Formula & Symmetry & System & Theory & Remark & V/N [Å³ per atom] & lab value \\
\hline
B1 LaP & - & - & GGA-PBEsol & - & 26.8 & volume = 27.18 Å³/atom (diffraction) \\
InBiSb2 & P-4m2 & - & SevenNet-l3i5 (machine-learned potential) & doubtful: it relaxed to a cell whose proportions differ from the given one's by over 8% & 41.0 & - \\
NbTaCN & No. 25 & - & PET-OMat-S (machine-learned potential) & - & 11.3 & - \\
ScInRb₂Se₄ & No. 121 & - & GGA-PBEsol & - & 29.3 & - \\
Bi₂CaO₄ & No. 227 & - & CHGNet 0.3.0 (machine-learned potential) & - & 17.8 & - \\
ordered SrHf₀.₅Ti₀.₅O₃ & No. 25 & +1.5% biaxial strain parallel to (001) & MACE-MPA-0 (machine-learned potential) & - & 13.7 & - \\
HgZnS2 & P3m1 & P3m1 order with 25% unlike pairs & Stillinger-Weber (force field) & - & 22.3 & - \\
Ni₂Co₃Si₁₀ & No. 12 & -3% biaxial strain parallel to (001) & GGA-PBEsol & - & 12.2 & - \\